Computed values

formula; symmetry; experiment; functional; remark; formation energy [eV/atom]
La2ScAlO6; R-3; -; SevenNet-0 (machine-learned potential); -; -3.44
ordered Hf0.8Ti0.2B; Immm; -; DFT-LDA; doubtful: it includes the strain energy of another functional's geometry; -0.37
KV2O5; Pmmn; -; PBE+U; -; -2.43
tetragonal BaTiO3; P4mm; formation enthalpy = -1659.8 kJ/mol, or -3.4405 eV/atom (298 K); DFT (PBEsol); -; -3.22
ordered Hf0.2Ti0.8N; R-3m; -; AM05; doubtful: it includes the strain energy of another functional's geometry; -2.04
MoSiC2; P-4m2; -; vdW-DF-cx; -; 0.41
HfSi2; Fm-3m; -; DFT (PBEsol); -; 0.21
wurtzite InSb; P63mc; InSb (F-43m): formation enthalpy = -30.5 kJ/mol; MS2; -; -0.08
Hf2SnGeO8; Cmmm; -; DFT-LDA; doubtful: it includes the strain energy of another functional's geometry; -2.89
Pb3CdSSe3; R3m; -; DFT (PBEsol); -; -0.52
Zr2InSe3; P-3m1; -; DFT-LDA; doubtful: it relaxed to a cell whose proportions differ from the given one's by over 8%; -1.09
Ru2CoPdSi8; R3m; -; DFT (PBE); -; -0.25
NaSi; Pm-3m; -; vdW-DF-cx; -; 0.41
CuTi; Cmcm; CuTi (P4/nmm): formation enthalpy = -19.2 kJ/mol (powder, high-temperature calorimetry); DFT (PBEsol); -; -0.04
InP; P-6m2; InP (F-43m): formation enthalpy = -22 kcal/mol; PET-OMAD-S (machine-learned potential); -; 0.14
La2CrC4; Ibam; -; DFT (PBE); -; -0.10
HgZnS2; R3m; -; DFT-LDA; -; -0.69
BaPbF6; R-3m; -; WC; doubtful: it includes the strain energy of another functional's geometry; -2.74
Cu2CdPb; Fm-3m; -; DFT (PBEsol); -; 0.25
CsMnPdF5; Imma; -; PBE+U; -; -2.50
Sc3GaSi; Pm-3m; -; rev-vdW-DF2; -; -0.17
WNbCo6; P4/mmm; -; PET-OMat-S (machine-learned potential); -; -0.11
Co3Pt2; C2/m; -; r2SCAN+rVV10; doubtful: it includes the strain energy of another functional's geometry; -0.09
ordered Sn0.25Ge0.375Si0.375; P3m1; -; MACE-MPA-0 (machine-learned potential); -; 0.08